{"compound": "V11Al4", "space_group": "P42/mnm", "method": "r2SCAN meta-GGA", "E_form [eV per atom]": -0.16}
{"compound": "Ga₃AlN₄", "space_group": "Pm", "method": "HSE06 hybrid DFT", "calculated minimum direct band gap [eV]": 3.73, "crystal density [g/cm^3]": 5.45, "energy above the convex hull of competing phases [meV/atom]": 4, "measured": "Ga3AlN4 (alloy, P63mc): band gap 3.95 eV (film, 106 nm, 300 K, spectroscopic ellipsometry)"}